Computed values

Within BLYP, the Au-Ag-Zn-Cd compound Au₄Ag₂ZnCd (I4/mmm) (uniaxial strain ∥ [110]: +3%) is found to have a calculated VBM–CBM gap of 0.00 eV.

Within DFT-PBEsol, Sn4PbGeSi2 (Cm) (+1.5% biaxial strain in the (001) plane) (remark: without LO-TO splitting) is found to have a highest optical phonon frequency at Γ of 343 1/cm.

ordered Sr₀.₅Ca₀.₅Cu (Amm2) was studied in PET-OMat-S (machine-learned potential), where its bulk elastic modulus equals 31 GPa.

the niobium telluride Nb₂Te (P4/nmm) was studied in HSE06+D3(BJ), where its cell volume per atom equals 19.6 Å3/atom.

Within AM05, ZrPtGeSi (Pmn2₁) is found to have an enthalpy of formation of -0.70 eV atom⁻¹.

Within DFT-HSE06, PdAuNiSn2 (P3m1) (+0.5% biaxial strain in the (10-10) plane) (remark: without LO-TO splitting) is found to have a highest optical phonon frequency at Γ of 209 1/cm.

Within DFT-PBEsol, TiVMo2N2 (Imm2) is found to have a resistivity ρ at 300 K of 30.1 micro-ohm cm.

2H-BaNiO3 (P63/mmc) was studied in PBEsol+DMFT, where its largest paramagnetic-state d-shell local moment at long times equals 0.000 μ_B and its largest instantaneous d-shell magnetic moment equals 1.176 μ_B.

Within DFT-r2SCAN, YNi2Al (P63/mmc) (on the lattice of ScNi2Al) is found to have a calculated VBM–CBM gap of 0.00 eV.

Within DFT-PBEsol, the Ti-Pd compound Ti₂Pd₃ (C2/m) is found to have a crystallographic density Dx of 9.248 g/cc, a mean nearest-neighbour (NN) spacing of 2.649 Å, a cell length a of 8.699 Å, a length of lattice vector b of 3.820 Å, a lattice parameter c of 6.117 Å and a β (conventional cell) of 132.8 degrees.

the silver copper antimonide AgCuSb (F4̄3m) was studied in r²SCAN+rVV10, where its density of states within about 0.4 eV of the Fermi energy equals 0.364 states/eV per atom.

Within DFT-HSE06, the Sr-Ir-Ga compound SrIrGa₃ (I4mm) is found to have a minimum optical phonon frequency ω_min at the Γ point (imaginary modes negative) of 82.13 1/cm.

MgCuO2 (Cmme) (+3% uniaxial strain along [010], other dimensions held) was studied in DFT-r2SCAN, where its minimum optical phonon frequency ω_min at the Γ point (imaginary modes negative) equals 79.76 1/cm.

N (C2/c) (pressure: 4 GPa) was studied in rVV10 (remark: without LO-TO splitting), where its highest optical phonon frequency at Γ equals 2324 1/cm. When N2 (Pa-3) at ambient pressure is measured, the highest zone-centre phonon is 2328 cm⁻¹ (Raman).

AgAlSiSe4 (I-4) was studied in vdW-DF3-opt1, where its cell volume per atom equals 24.0 Å3/atom.

Within DFT-PBEsol, the Mg-Pd-Ag-In compound MgPdAgIn (F4̄3m) is found to have a bulk elastic modulus of 105 GPa.

the Co-Pd-Ag-In compound CoPdAg₂In (P3m1) (biaxially strained by +2.4% in the (0001) plane) was studied in DFT-HSE06, where its minimum optical phonon frequency ω_min at the Γ point (imaginary modes negative) equals 78.69 1/cm.

Within DFT-PBEsol, CaCrOTe (Pmn21) is found to have a density of states within about 0.4 eV of the Fermi energy of 0.458 states/eV per atom, a spin polarization near the Fermi level of -15.70 %, a max. Γ phonon freq. (computed cell) of 574.9 1/cm and a maximum spin magnetic moment on a single atom of 2.263 μ_B.

Within DFT-r2SCAN, InTaO4 (Cmmm) is found to have a crystallographic density Dx of 8.059 g/cc, a mean nearest-neighbour (NN) spacing of 2.004 Å, a cell length a of 6.754 Å, a length of lattice vector b of 6.981 Å, a lattice parameter c of 3.144 Å and a ⟨dNN⟩ (In site, 6-fold coordination) of 2.154 Å.

the magnesium cadmium mercury oxide MgCd₃HgO₅ (P1) was studied in DFT-PBEsol, where its G_Hill equals 17.28 GPa, its modulus of elasticity (Hill average) equals 49.16 GPa, its max. Γ phonon freq. (computed cell) equals 508.1 1/cm, its Poisson's ratio νH in the Hill approximation equals 0.422, its polycrystalline P-wave velocity equals 4.304 km s⁻¹ and its aggregate shear-wave velocity VS equals 1.580 km s⁻¹.

T′-La2CuO4 (I4/mmm) (+3% biaxial strain in the (110) plane) was studied in DFT-HSE06, where its cell volume per atom equals 15.0 Å3/atom. Experiment gives unstrained La2CuO4 (Cmce) a volume of 13.63 Å³/atom (diffraction).

Within DFT-PBEsol, Pb₃CdSe₂Te₂ (R3̄m) is found to have a cell volume per atom of 29.1 Å3/atom.

the Y-Co-In compound Y₂Co₂In (Immm) was studied in DFT-PBEsol, where its calculated VBM–CBM gap equals 0.00 eV.

Within DFT-r2SCAN, the barium titanium fluoride BaTiF₆ (R3̄m) is found to have a cell length a of 7.407 Å, a lattice parameter c of 7.223 Å, a crystallographic density Dx of 4.342 g/cc, a mean nearest-neighbour (NN) spacing of 1.985 Å, a shortest Ti nearest-neighbour distance of 1.871 Å and a longest center-to-vertex distance in the Ti coordination polyhedron of 1.871 Å. Experimentally, it has a = 7.368, c = 7.252 Å (BaSiF6 type).